Calculated properties

ordered LiIn₀.₅Al₀.₅Se₀.₅S₁.₅ in P1, +1.6% (001) biaxial strain, out-of-plane dimension fixed by HSE (remark: without LO-TO splitting) → top zone-centre optical mode 423 cm-1
Mg₄AuCu in I422 by r2SCAN+SOC → mean atomic volume 18.8 Å3/atom
SrAl₂GaSi in I4mm by GGA-PBEsol → volumetric mass density 3.949 g/cc, mean nearest-neighbour distance 2.707 Å, a-axis length 4.330 Å, c lattice constant 10.74 Å, ⟨dNN⟩ (Sr site, 16-fold coordination) 3.381 Å
ordered Ga₀.₅Al₀.₅BN₂ in R3m, external pressure of 5 GPa by optB86b-vdW → mean atomic volume 8.3 Å3/atom
ordered In₀.₂₅Ga₀.₇₅P₀.₅As₀.₅ in Amm2 by SevenNet-0 (machine-learned potential) → mean atomic volume 23.5 Å3/atom
CaH₄Se₂Br₂ in C2/m by GGA-PBEsol (remark: without LO-TO splitting) → top zone-centre optical mode 2198 cm-1
ordered Mg₀.₅Cd₀.₅Te in I-42d by DD-RSH-CAM → calculated VBM–CBM gap 2.78 eV
Ca₂MgPd₂ in Immm, (001)-plane biaxial strain: +2.4% by DFT-LDA → average DOS within approximately ±0.2 eV of the Fermi level 0.415 states/eV per atom, ΔE vs. the undeformed cell 10.33 meV/atom, mean in-plane stress (negative in compression) 3.111 GPa
Pb2STe in R-3m by GW (G0W0@r2SCAN) → calculated VBM–CBM gap 0.99 eV
Ca₂CuO₂I in R-3m by PET-OMAD-S+D3(BJ) (machine-learned potential) → Voigt–Reuss–Hill shear modulus 27.71 GPa, polycrystalline Young's modulus (Hill) 71.99 GPa, elastic stiffness constant C11 103.5 GPa, elastic stiffness constant C12 41.43 GPa, elastic stiffness constant C13 31.73 GPa, elastic stiffness constant C33 120.8 GPa
LuInGa₂N₄ in I-4 by PET-MAD-S 1.6 (machine-learned potential) → Voigt–Reuss–Hill shear modulus 62.63 GPa, polycrystalline Young's modulus (Hill) 165.7 GPa, elastic stiffness constant C11 212.5 GPa, elastic stiffness constant C12 129.7 GPa, elastic stiffness constant C13 134.6 GPa, elastic stiffness constant C33 183.6 GPa
HgGa₂Se₄ in P-42m by HSE → mean atomic volume 26.3 Å3/atom
BaBe2Sb2 in I4/mmm by HSE (remark: doubtful) → calculated VBM–CBM gap 0.21 eV
ordered Hf₂CSi₀.₅Sn₀.₅ in P-6m2 by MS2 → average DOS within approximately ±0.2 eV of the Fermi level 0.307 states/eV per atom
ordered Cd₀.₅Hg₀.₅S₀.₅Te₀.₅ in Cm by r²SCAN → a-axis length 14.64 Å, cell parameter along the b axis 4.425 Å, c lattice constant 7.594 Å, volumetric mass density 6.490 g/cc, mean nearest-neighbour distance 2.621 Å, cell angle beta (conventional cell) 100.6 degrees
HfAu₂Zn in Fm-3m by HSE → formation enthalpy -0.46 eV/atom
MoP₂ in C2/m by HISS → bulk elastic modulus 214 GPa; vs experimental value: MoP2 (Cmc21): bulk modulus = 238 GPa (equation-of-state fit to compression data)
HgGaSSe in R3m by HSE06+D3(BJ) → average DOS within approximately ±0.2 eV of the Fermi level 0.432 states/eV per atom
ordered Ga₀.₇₅Al₀.₂₅P₀.₂₅As₀.₇₅ in Pmm2, uniaxial strain ∥ [010]: +1.5% by r²SCAN → ΔE vs. the undeformed cell 1.923 meV/atom, applied uniaxial stress (σ > 0 for tension) 1.839 GPa
KCN in Cc by GGA-PBEsol → formation enthalpy -0.23 eV/atom; vs experimental value: KCN (Fm-3m): formation enthalpy = -113 kJ/mol (298 K)
Mg₄AuTl in I422 by r²SCAN → a-axis length 6.712 Å, c lattice constant 5.902 Å, volumetric mass density 6.227 g/cc, mean nearest-neighbour distance 2.896 Å
L12 Fe3Ga in Pm-3m, -1% biaxial strain in the (001) plane by vdW-DF2 → lowest zone-centre optic mode frequency (negative when imaginary) 156.7 cm-1
YCdNS in R-3m by HSE06+D3(BJ) → electron effective mass 0.26 m_0
Ni₃InSn₂ in Cmmm by HSE → mean atomic volume 16.9 Å3/atom
PbSc₂RuO₆ in R3 by HSE → maximum local spin moment 1.332 μB
Ga3B4P7 in R3m, on the lattice of Ga3B4As7 by r²SCAN → mean nearest-neighbour distance 2.139 Å, ⟨dNN⟩ (P site, 4-fold coordination) 2.249 Å
KRbLaYTeS3 in Pm by HISS → calculated VBM–CBM gap 2.86 eV
ordered Cd₀.₅Mg₀.₅Se in Pmc2₁ by DFT-LDA → mean atomic volume 26.1 Å3/atom
Y₃LuGa₂B₂ in Cm by r²SCAN → average DOS within approximately ±0.4 eV of the Fermi level 0.584 states/eV per atom, frequency of the highest optical mode at Γ in the computed cell 426.7 cm-1
Hf₄AlPb in I422 by GGA-PBEsol → formation enthalpy -0.16 eV/atom
BaPdZn₂ in R-3m, (0001)-plane biaxial strain: +1.2% by r2SCAN+SOC → mean atomic volume 24.5 Å3/atom
In₅B₂AsSb₆ in R3m by r²SCAN → formation enthalpy 0.11 eV/atom